Computed values

We ran PET-OMat-S (machine-learned potential) on nickel disilicide [Fm-3m, No. 225] and found that its volume is 13.3 Å³ per atom. When it is measured, the volume is 13.17 Å³/atom (diffraction).

When NiAgCu2 [P4/mmm] is calculated with DFT (PBEsol) (remark: doubtful), the density of states within about 0.4 eV of the Fermi level is 0.580 states/eV per atom.

When a sheet of Cd2AsI (two layers, parallel, I over As) is calculated with DFT-LDA, the calculated band gap is 0.00 eV.

When CdI2-type tin diselenide is calculated with PBE+D3(BJ), the lattice constant a is 3.840 Å, the lattice constant c is 6.006 Å, the density is 5.989 g/cm³, the mean distance to the nearest neighbour is 2.730 Å and the mean distance from Sn to its 6 nearest neighbours is 2.730 Å. Experiment gives it a = 3.808, c = 6.129 Å (powder X-ray diffraction) and a density of 6.01 g/cm³ (trigonal).

When Au2Cu2In3Sn [Pmm2, No. 25] is calculated with DFT (PBE), the energy of formation is -0.09 eV per atom.

We ran rSCAN on PtAu [P4/mmm, No. 123] ((1,1) superlattice) and found that its Drude plasma energy (mean over directions) is 7.057 eV, its Drude plasma energy (in the basal plane) is 7.312 eV, its Drude plasma energy (along c) is 6.517 eV, its resistivity times mean free path, ρλ (mean over directions) is 8.085 10⁻¹⁶ Ω m², its resistivity times mean free path, ρλ (in the basal plane) is 7.341 10⁻¹⁶ Ω m² and its resistivity times mean free path, ρλ (along c) is 10.14 10⁻¹⁶ Ω m².

We ran vdW-DF-C09 on PdNiGeSi [Pm, No. 6] (remark: doubtful: it includes the strain energy of another functional's geometry) and found that its energy of formation is -0.44 eV per atom.

When MgZnO2 [P3m1, No. 156] ((3,3) superlattice) is calculated with DFT (PBE), the mean electron mass is 0.27 electron masses.

When LaAg2 [P6/mmm] is calculated with DFT (PBEsol), the bulk modulus is 60 GPa.

We ran HSE06 hybrid DFT on a two-dimensional structure of platinum disulfide and found that its electron affinity is 4.35 eV.

When BaSrCl4 [Pmmn, No. 59] ((2,2) superlattice) is calculated with DFT-LDA (remark: doubtful), the hole mass (harmonic mean over directions) is 1.035 m_e.

We ran TPSS on zirconium nitride [P6_3/mmc, No. 194] and found that its density of states within about 0.4 eV of the Fermi level is 0.270 states/eV per atom.